Simulation summary

* MnFeNi<sub>6</sub> in #123: MEAM (force field) bulk modulus K 180 GPa
* yttrium dicarbide (YC<sub>2</sub>) in #15: HSE12s average volume per atom 14 Å³/atom; vs observed: YC2 (I4/mmm): volume 13.95 Å³/atom (diffraction)
* Mo<sub>2</sub>As<sub>2</sub>P in #44, Imm2 configuration, 30% heteroatomic pairs: LDA N(E) within ~0.4 eV of E<sub>F</sub> 0.266 states/eV per atom
* YIn<sub>3</sub>AlN<sub>5</sub> in #44, lattice fixed to that of ScIn<sub>3</sub>AlN<sub>5</sub>: SevenNet-l3i5 (machine-learned potential) modulus of rigidity (Hill average) 39.86 GPa, VRH-averaged elastic modulus E 110.2 GPa, Voigt-Reuss-Hill Poisson ratio ν<sub>VRH</sub> 0.382, polycrystalline longitudinal sound velocity 5.873 km s⁻¹, speed of sound (shear waves, polycrystal) 2.568 km s⁻¹, Debye temperature derived from elastic moduli 353.5 K
* LaMn<sub>2</sub>GeSi in #107, ↑↓↑↓ spin stacking of (110) planes: PBEsol N(E) within ~0.4 eV of E<sub>F</sub> 0.976 states/eV per atom, maximum local spin moment 1.976 μB, total energy relative to the ferromagnetically initialized calculation 122.1 meV per Mn atom
* CdNbF<sub>6</sub> in #225: LDA ΔE<sub>f</sub> -2.8 eV/atom
* RhPdAs in #189, under uniaxial strain of +2% in the [0001] direction: r²SCAN-L N(E) within ~0.2 eV of E<sub>F</sub> 0.286 states/eV per atom
* Na<sub>2</sub>AlF<sub>6</sub> in #164, at 15 gigapascals: BEEF-vdW N(E) within ~0.2 eV of E<sub>F</sub> 1.010 states/eV per atom
* Heusler TiRu<sub>2</sub>Ga in #225: rSCAN average volume per atom 14 Å³/atom
* SnPSe in #52, under biaxial strain of -1% in the (001) plane: r²SCAN+rVV10 electron band mass 0.61 mₑ
* La2C2As4ClF in Pm: rMS-RPBEl average volume per atom 27 Å³/atom
* Ti<sub>2</sub>Ta<sub>2</sub>CoAl<sub>7</sub> in #44, under biaxial strain of -0.5% in the (001) plane: PBEsol+DMFT maximum dynamically screened moment of a d shell in the paramagnetic state 0.382 μB, largest instantaneous d-shell moment m<sub>inst</sub> 1.633 μB, mass enhancement m*/m 1.268
* monoclinic zinc tungstate, under biaxial strain of -2% in the (010) plane: PBEsol direction-averaged hole mass m<sub>h</sub> (harmonic mean) 0.993 mₑ, energy relative to the unstrained structure 7.502 meV per atom, avg. in-plane stress (+ = tension) -5.303 GPa
* TaMoFe<sub>4</sub> in #164: EAM (force field) (remark: without LO-TO splitting) highest-frequency Γ mode without LO–TO splitting 427 cm-1
* CuNi<sub>2</sub>In<sub>2</sub> in #164: r2SCAN ΔE<sub>f</sub> -0.1 eV/atom
* Cu<sub>3</sub>AsS<sub>4</sub> in #215: BEEF-vdW N(E) within ~0.2 eV of E<sub>F</sub> 0.411 states/eV per atom
* wolframite-type nickel molybdate: AM05 (remark: doubtful: it includes the strain energy of another functional's geometry) ΔE<sub>f</sub> -1.5 eV/atom; vs observed: NiMoO4 (C2/m): formation enthalpy -251.3 kcal/mol (298 K)
* Ge<sub>6</sub>PbTe<sub>8</sub> in #148: r²SCAN+rVV10 mass per unit volume 6.002 g/cm³, mean distance to the closest neighbouring atom 2.758 Å, a-axis lattice constant 10.18 Å, unit cell dimension c 15.40 Å, Pb-site bond length averaged over the 6 nearest neighbours 3.218 Å
* Sn4Se3SC4N4F4 in Pm, -0.75% biaxial strain in the (001) plane: HSE06 computed direct gap E<sub>g</sub>,dir 3.613 eV
* Ta3Cu2Al4 in C2/m: GAM computed electronic band gap 0.0 eV
* zinc dichloride (ZnCl<sub>2</sub>) in #166: LDA computed electronic band gap 3.8 eV
* Co<sub>4</sub>Ni<sub>3</sub> in #139: r2SCAN N(E) within ~0.2 eV of E<sub>F</sub> 0.869 states/eV per atom, DOS spin polarization near E<sub>F</sub> -66.98 %, maximum local spin moment 1.892 μB
* dizirconium silicide (Zr<sub>2</sub>Si) in #139: HSE06 (remark: doubtful: it includes the strain energy of another functional's geometry) total energy with respect to the I4/mcm structure 123.5 meV per atom
* RbMnSe2 in I-4m2: PBEsol N(E) within ~0.2 eV of E<sub>F</sub> 0.458 states/eV per atom, average band velocity magnitude at E<sub>F</sub> 3.272 10⁵ m/s, DOS spin polarization near E<sub>F</sub> 99.98 %, maximum local spin moment 3.675 μB, spin-orbit-induced magnetic anisotropy energy (positive for an easy axis) -0.004 meV per atom, magneto-crystalline anisotropy energy (MAE) per volume (positive values favour an easy axis) -0.025 MJ/m³
* Pt10GaPb in Pmmm: PBEsol lowest optical phonon frequency at Γ (imaginary shown as negative) 37.97 cm-1
* Ag<sub>5</sub>PdAl<sub>9</sub> in #146: r2SCAN average volume per atom 17 Å³/atom
* cubic AuCu<sub>4</sub>Tb in F-43m, No. 216: SevenNet-0 (machine-learned potential) ΔE<sub>f</sub> -0.3 eV/atom
* CdSn<sub>2</sub>O<sub>2</sub>Cl<sub>2</sub> in #12: LDA (remark: doubtful: it includes the strain energy of another functional's geometry) ΔE<sub>f</sub> -1.4 eV/atom
* IrNiCuAl in #99: r²SCAN+rVV10 (remark: doubtful: it includes the strain energy of another functional's geometry) ΔE<sub>f</sub> -0.2 eV/atom
* LiNbRhIn in #216, lattice fixed to that of LiNbRhAl: HSE06 mean distance to the closest neighbouring atom 2.639 Å, In-site bond length averaged over the 8 nearest neighbours 2.639 Å
* Au<sub>2</sub>AlGaS<sub>4</sub> in #23: PBEsol+D3 (remark: doubtful: it relaxed to a cell whose proportions differ from the given one's by over 8%) ΔE<sub>f</sub> -0.7 eV/atom
* Co<sub>3</sub>Ni<sub>3</sub>Ge<sub>2</sub>Si<sub>4</sub> in #6, at 4 gigapascals: r2SCAN a-axis lattice constant 5.605 Å, cell length b 3.205 Å, unit cell dimension c 7.671 Å, mass per unit volume 7.385 g/cm³, mean distance to the closest neighbouring atom 2.301 Å, smallest first-neighbour distance of silicon 2.265 Å